First-principles data

rVV10 predicts that BS in Fmm2, no. 42 (remark: without LO-TO splitting) has an ω_max(Γ) of 982 cm^-1. In experiments on BS (rhombohedral layered r-BS, R-3m), the highest zone-centre phonon is 1041 cm⁻¹ (powder, Raman scattering).
PET-OMat-S (machine-learned potential) predicts that ordered Ta0.5Nb0.5P in Pmm2, no. 25 (biaxial ε_∥ = +1.5%, (010) plane) has a lowest q = 0 optical phonon frequency ν_opt (minus sign if imaginary) of 78.64 cm^-1.
DFT-r2SCAN predicts that RbCdYBr6 in P312, no. 149 has a formation enthalpy of -1.90 eV/atom.
DFT-PBEsol gives LiVTe2 in P63/mmc a calculated E_g of 0.39 eV.
r²SCAN+D3(BJ)+SOC gives FrRb3Br4 in Cmmm, no. 65 a formation enthalpy of -2.13 eV/atom.
DFT-PBEsol gives ordered Ge0.8Sn0.1Si0.1 in Cm, no. 8 a volume per atom of 23.6 Å^3/atom.
r²SCAN0 gives cinnabar-type HgTe ([11-20]–[0001] shear strain: +2.4%) a calculated E_g^dir of 2.200 eV. Measurements on unstrained HgTe (F-43m) find a band gap of 0 eV (a semimetal, at an unstated temperature).
DFT (LDA) predicts that Ba2Zn2PSbF2 in P4mm, no. 99 has a formation enthalpy of -1.92 eV/atom.
EAM (force field) gives Ti2MoAu in Fm-3m, no. 225 a lowest q = 0 optical phonon frequency ν_opt (minus sign if imaginary) of 128.8 cm^-1.
DFT-r2SCAN gives Pd3TeSe5 in R3, no. 146 an electronic density of states near the Fermi level (within about 0.2 eV) of 0.383 states/eV per atom.
DFT-PBEsol predicts that ScMoSnN in P-3m1, no. 164 has a C33 of 256.7 GPa, a C44 of 81.87 GPa, a Voigt-Reuss-Hill Poisson ratio ν_VRH of 0.311, a polycrystalline longitudinal elastic wave velocity v_l of 5.681 km/s, an isotropic aggregate V_S of 2.975 km/s and a Debye characteristic temperature from elastic data of 397.6 K.
BLYP+SOC predicts that Cs4CuBr3 in Cmmm, no. 65 has a CBM effective mass of 0.64 m_e.
PET-OMat-S+D3(BJ) (machine-learned potential) predicts that Cs2AgSb in Cmcm, no. 63 has a B_0 of 15 GPa.
DFT-PBEsol gives RbZn2BO3Cl2 in R32, no. 155 (under an applied pressure of 1.5 GPa) a volume per atom of 20.2 Å^3/atom.
DFT (LDA) gives ordered Mg0.25Cd0.25Zn0.5S0.75Se0.25 in Cm, no. 8 a hole effective mass (harmonic mean over directions) of 0.392 m_e, an isotropic shear modulus μ (Hill approximation) of 24.53 GPa, a Hill Young's modulus E_H of 65.98 GPa, an ω_max(Γ) of the simulation cell of 357.7 cm^-1, a mixing enthalpy with respect to Cmm2 Cd2Zn2S3Se and Cmm2 Mg2Zn2S3Se of -0.796 meV atom⁻¹ and a Voigt-Reuss-Hill Poisson ratio ν_VRH of 0.345.
MACE-MPA-0 (machine-learned potential) gives ZnTaVO6 in P1, no. 1 a Debye characteristic temperature from elastic data of 304.6 K.
HSE12 gives 2H-ScCuO2 in P63/mmc, no. 194 (uniaxial strain ∥ [1-100]: -1%) a calculated E_g^dir of 4.198 eV. Measurements on unstrained ScCuO2 (3-layer polytype, R-3m) find an optical gap of 3.88 eV (powder, UV-vis absorption spectra).
DFT-PBEsol gives Y4Ga2N in I4/mmm, no. 139 a C33 of 127.9 GPa, a C44 of 17.68 GPa, a Voigt-Reuss-Hill Poisson ratio ν_VRH of 0.301, a polycrystalline longitudinal elastic wave velocity v_l of 4.858 km/s, an isotropic aggregate V_S of 2.593 km/s and a Debye characteristic temperature from elastic data of 305.2 K.
BLYP gives Pt5Ag in Cmmm a calculated E_g of 0.00 eV.
MGGAC gives Nb2VCu2 in Fmmm a calculated E_g of 0.00 eV.
MACE-MPA-0 (machine-learned potential) predicts that Lu2SbO2 in I4/mmm, no. 139 has a B_0 of 95 GPa.
WC+SOC predicts that β-Sn in I41/amd has an electronic density of states near the Fermi level (within about 0.2 eV) of 0.488 states/eV per atom and an avg. Fermi velocity v_F of 12.24 10⁵ m/s.
DFT-HSE06 predicts that Hf2CrPd in Fm-3m, no. 225 has a volume per atom of 17.2 Å^3/atom.
DFT-HSE06 predicts that Nb4CoIr3 in I4/mmm, no. 139 has a formation enthalpy of -0.40 eV/atom.
DFT-r2SCAN predicts that IrPS in P213, no. 198 has a lowest q = 0 optical phonon frequency ν_opt (minus sign if imaginary) of 139.2 cm^-1.
DFT-r2SCAN gives Tl2SnPbS3 in Cm, no. 8 (remark: without LO-TO splitting) an ω_max(Γ) of 260 cm^-1.
DFT-r2SCAN predicts that TaNb3V6Al2 in R3m has a density of 7.470 g/cm3, a mean nearest-neighbour distance of 2.620 Å, a unit-cell parameter a of 4.908 Å, a cell parameter along the c axis of 26.19 Å, an average bond length from Nb to its 16 closest atoms of 2.999 Å and an average bond length from Ta to its 16 closest atoms of 2.994 Å.
DFT-HSE06 gives rock-salt GaTe in Fm-3m, no. 225 (biaxial ε_∥ = +1.5%, (001) plane) a volume per atom of 25.4 Å^3/atom. In experiments on unstrained GaTe (C2/m), the volume is 29.94 Å³/atom (diffraction).
r²SCAN+D3(BJ) gives LiAlO2 in I-42d, no. 122 a lowest q = 0 optical phonon frequency ν_opt (minus sign if imaginary) of 306.7 cm^-1, an average ε_∞ of 2.685, a zero-frequency electronic refractive index (directional average) of 1.639 and a double refraction (n_e − n_o) of 0.017. Experimentally, LiAlO2 (phase not stated) has a refractive index of 1.606 (at 589 nm, along c).
DFT-PBEsol predicts that Tl3CO3F in P63/m, no. 176 has a B_0 of 24 GPa.
PBEsol+DMFT predicts that RhZn in Pm-3m, no. 221 (at the lattice parameters of RhAl) has a maximum long-time d-shell magnetic moment in the paramagnetic phase of 0.073 μ_B, a max. d-shell μ_inst of 1.077 μ_B and a quasiparticle mass enhancement 1/Z of 1.173.
DFT-r2SCAN predicts that YbNi4Au in F-43m (remark: doubtful) has a volume per atom of 13.4 Å^3/atom.